Calculated properties

Sn3SiO8 (R-3), +1% biaxial strain parallel to (0001) by optB88-vdW → mean atomic volume 11 Å3/atom
CoPtAl2 (P2/m) by PBE → calculated bandgap energy 0.0 eV
Bi2RuFeO6 (R3), [0001] axis strained uniaxially by +1.6% by PBE → net spin moment 0.5 μB per atom
TiVO4 (Cmmm) by PBEsol → distance from vanadium to the furthest atom in its first coordination sphere 1.934 Å
Sb2Te3 (antimony telluride) (R-3m), -0.5% biaxial strain parallel to (0001) by PBE+D3(BJ) → mean atomic volume 31 Å3/atom [experimental value: unstrained Sb2Te3 (R-3m): volume = 31.24 Å³/atom (diffraction)]
B2 rubidium chloride, +1% biaxial strain parallel to (110) by PBEsol+SOC → effective mass of electrons 0.36 m₀ [experimental value: unstrained RbCl (phase not stated): electron mass = 1.03 m_e (polaron mass, at 5 K or lower, cyclotron resonance)]
H2O (P42nm) by LAK (remark: doubtful: it includes the strain energy of another functional's geometry) → total energy with respect to the I41/amd structure 4.74 meV/atom
HfGeSi2O8 (Pmm2) by rVV10 → enthalpy of formation -2.4 eV/atom
Nb2S3Se, 2D slab, both in-plane lattice constants changed by +4.8% by PBEsol → N(E) within ~0.2 eV of E_F 0.876 states/eV per atom, E_strained − E_unstrained 57.83 meV/atom, average in-plane stress (tensile positive) 5.718 N/m
AlB2N2P (Cm) by rVV10 → a-axis length 5.216 Å, lattice parameter b 7.249 Å, lattice parameter c 4.951 Å, ρ_calc 2.168 g/cm^3, mean NN distance 1.602 Å, β (conventional cell) 118.3 degrees
Pt2SSeTe2 (Pm) by rev-vdW-DF2 → mean atomic volume 22 Å3/atom
Ir2Ni2SiGe (P3m1) by PBEsol → N(E) within ~0.2 eV of E_F 0.639 states/eV per atom
AlVSe4 (I-4), -2.4% biaxial strain parallel to (001) by LDA → calculated bandgap energy 0.2 eV
GeBi2Ga2Te7 (P-3m1) by rev-vdW-DF2 → N(E) within ~0.4 eV of E_F 0.336 states/eV per atom
tetragonal diplatinum silicide, +0.8% biaxial strain parallel to (110) by RPBE → N(E) within ~0.2 eV of E_F 0.254 states/eV per atom, average electron speed at the Fermi level 10.48 10⁵ m/s
Ga5AlP6 (P3m1), +0.5% uniaxial strain along [1-100] by PBE → a-axis length 3.894 Å, lattice parameter c 19.17 Å, ρ_calc 3.716 g/cm^3, mean NN distance 2.382 Å, shortest P–neighbor distance in the first coordination shell 2.379 Å, distance from phosphorus to the furthest atom in its first coordination sphere 2.394 Å